First-principles data

Al5N2P2As [R3m, rhombohedral], -1% uniaxial strain along [1-100] / HSE06 / volume: 16.4 Å³ per atom
AuIrHf4 [P4/mmm, tetragonal] / PET-OMat-S (machine-learned potential) / volume: 19.8 Å³ per atom
Ga2AlAsSb2 [I-4m2], -1% uniaxial strain along [110] / r2SCAN / volume: 21.8 Å³ per atom
ZnCu2SiO4 [I-4, tetragonal] / PBEsol / volume: 11.0 Å³ per atom
In5ScN6 [P3m1, trigonal] / PBEsol / volume: 15.2 Å³ per atom
PtScMg [Cmcm, orthorhombic], -4.5% biaxial strain in the (001) plane / PET-OMat-S (machine-learned potential) / volume: 18.2 Å³ per atom
Pt2KAs2 [I4/mmm, tetragonal] / r2SCAN / volume: 23.1 Å³ per atom
SrBrCl [F-43m] / PBEsol / volume: 30.1 Å³ per atom
B2PSb [P-4m2, tetragonal] / LDA / volume: 14.2 Å³ per atom
CdZn3SSe2Te [Cm, monoclinic] / HSE06 / volume: 25.1 Å³ per atom
Zn2CdMg2Se5 [I-4m2, tetragonal] / MACE-MPA-0 (machine-learned potential) / volume: 26.3 Å³ per atom
IrLa6O12 [R-3, rhombohedral], +0.8% uniaxial strain along [0001] / PBEsol / volume: 15.7 Å³ per atom
PdTa [P4/nmm, tetragonal], -3% biaxial strain in the (001) plane / EAM (force field) (remark: doubtful: it relaxed to a cell whose proportions differ from the given one's by over 8%) / volume: 16.9 Å³ per atom
MgTiAuLi [F-43m] / r2SCAN+SOC / volume: 16.1 Å³ per atom
SrSbNO2 [Ima2, orthorhombic] / revPBE0 / volume: 13.2 Å³ per atom
GaIn2P2As [I-4m2, tetragonal], +1.5% biaxial strain in the (001) plane / LDA / volume: 24.5 Å³ per atom
InZn2Zr3 [P4/mmm, tetragonal] / r2SCAN-L / volume: 19.6 Å³ per atom
Zn5HgS4Te2 [R3, rhombohedral] / Stillinger-Weber (force field) / volume: 23.7 Å³ per atom
Ga2CaS3Se [P1, triclinic] / SOGGA / volume: 22.6 Å³ per atom
BaNbRhAs2 [I-4m2] / PBEsol / volume: 21.9 Å³ per atom
Al2In2PAs3 [P-4m2, tetragonal], +1% biaxial strain in the (110) plane / HSE06 / volume: 25.1 Å³ per atom
Lu2ZrN3 [P-3m1] / SevenNet-l3i5 (machine-learned potential) / volume: 12.9 Å³ per atom
Ag2Rb2SeTe [P-6m2, hexagonal], -1% biaxial strain in the (10-10) plane / PET-MAD-S 1.6 (machine-learned potential) / volume: 31.7 Å³ per atom
wurtzite BP / LDA / volume: 11.3 Å³ per atom; vs measured: BP (F-43m): volume = 11.77 Å³/atom (diffraction)